Within PBEsol, HfZrGe2O8 in I-4 (remark: doubtful) is found to have a hole mass (harmonic mean over directions) of 1.441 m_e.
Within PW91, an isolated sheet of Zr3Cl4F2 is found to have a calculated smallest direct gap of 1.324 eV.
Within PBE, cubic CdS in F-43m is found to have a density of 4.588 g/cm³, a mean distance to the nearest neighbour of 2.570 Å, a lattice constant a of 5.936 Å and a shortest distance from Cd to another atom of 2.570 Å. Experimentally, CdS (F-43m) has a density of 4.83 g/cm³ (cubic, 298 K) and a = 5.825 Å (cubic, 300 K).
Within WC, Ta2O5 in I4/mmm is found to have a calculated band gap of 1.65 eV. When Ta2O5 (phase not stated) is measured, the band gap is 4.2 eV (300 K).
Within PBEsol, Hf3ZrO8 in P1 (+4.5% shear strain between [010] and [001]) is found to have an electron effective mass of 1.39 electron masses.
Within rev-vdW-DF2, MnPO3 in C2/m is found to have a formation energy of -1.74 eV per atom.
In2AuSb3 in Imm2 was studied in PBE, where its volume equals 34.7 Å³ per atom.
Within r2SCAN, CoP3 in Im-3 (+1.5% biaxial strain in the (111) plane) (remark: doubtful) is found to have a density of states within about 0.4 eV of the Fermi level of 0.040 states/eV per atom.
In4LiF5 in R-3m was studied in PBEsol, where its density equals 6.188 g/cm³, its mean distance to the nearest neighbour equals 2.480 Å, its lattice constant a equals 3.139 Å, its lattice constant c equals 52.96 Å and its mean distance from the In site to its 6 nearest neighbours equals 2.653 Å.
Ga3PAs2 in P3m1 (+1.5% biaxial strain in the (0001) plane) was studied in PBE0@PBE, where its calculated band gap equals 1.67 eV.
Within PBE, L11 NiCu (at 3 GPa) is found to have a volume of 11.1 Å³ per atom.
Within rev-vdW-DF2, PbGeCl2I2 in R-3m is found to have a volume of 33.3 Å³ per atom.
PtAs2 in C2/c was studied in PBE, where its volume equals 20.8 Å³ per atom. Experimentally, PtAs2 (Pa-3) has a volume of 17.70 Å³/atom (diffraction).
Pr3MnZn10 in Pmmm was studied in PBE, where its volume equals 20.5 Å³ per atom.
Within r2SCAN, TiNbCN in Cm (-1.5% biaxial strain in the (001) plane) is found to have a volume of 10.2 Å³ per atom.
SnO in P63mc was studied in r2SCAN, where its calculated smallest direct gap equals 1.480 eV. In the lab, SnO (P4/nmm) shows a smallest direct gap of 2.5 eV.
inverse perovskite Ba3PbO in Pm-3m (-0.8% biaxial strain in the (001) plane) was studied in PBE+D3(BJ), where its energy relative to the unstrained cell equals 1.180 meV/atom and its mean in-plane stress, positive in tension equals -0.675 GPa.
InAl3N4 in P3m1 (at 2 GPa) was studied in GW (G₀W₀@PBE), where its calculated smallest direct gap equals 2.624 eV.
Sb2S2Te in I4/mmm (at 2 GPa) was studied in PBE+D3 (remark: doubtful), where its density of states within about 0.2 eV of the Fermi level equals 0.134 states/eV per atom.
Within HSE06@PBE, Ba2LaAg5S6 in C2/m (+2.4% biaxial strain in the (001) plane) is found to have a calculated band gap of 2.50 eV.
InSc4Al2N7 in I4mm was studied in PBE (remark: doubtful: the gap is so narrow that the bands may be inverted), where its hole mass (harmonic mean over directions) equals 0.586 m_e.
Within PBEsol, In3AlGaAs5 in Cm is found to have a volume of 25.8 Å³ per atom.
Within LDA, FeNiO2 in C2/m (+1% uniaxial strain along [010]) is found to have a largest spin moment on one atom of 3.167 μB.
CdZnS2 in P3m1 was studied in SevenNet-0 (machine-learned potential), where its lowest optical phonon at the zone centre (negative if imaginary) equals 58.77 cm⁻¹.
Within PBE+D3(BJ), ZrTiBr3Cl3 in P31m (+1% biaxial strain in the (0001) plane, other dimensions held) is found to have a magnetic moment of 0.04 μB per atom.
CoAgGa in P3m1 (no spin) was studied in PBEsol, where its density of states within about 0.4 eV of the Fermi level equals 0.942 states/eV per atom and its energy relative to the ferromagnetic start equals 60.29 meV per Co atom.
GaAlN2 in P3m1 (+3% biaxial strain in the (0001) plane, other dimensions held) was studied in r2SCAN+D4, where its calculated band gap equals 2.92 eV.
Within LDA, RuGe in Pm-3m (+1.2% uniaxial strain along [001]) is found to have a volume of 13.3 Å³ per atom.
Sr3Nb2HfO9 in P-3m1 was studied in WC, where its density of states within about 0.4 eV of the Fermi level equals 0.226 states/eV per atom.
FeMnCuNi in Pmmm was studied in PW91 (remark: not the ground state; doubtful: it includes the strain energy of another functional's geometry), where its formation energy equals 0.10 eV per atom.
Sr3ZrRuO7 in I4mm was studied in PBEsol, where its lattice constant a equals 4.015 Å, its lattice constant c equals 20.56 Å, its density equals 5.684 g/cm³ and its mean distance to the nearest neighbour equals 2.135 Å.
Within PBE+U, YFeGeO5 in P1 is found to have a lattice constant a of 7.036 Å, a lattice constant b of 7.107 Å and a lattice constant c of 7.126 Å.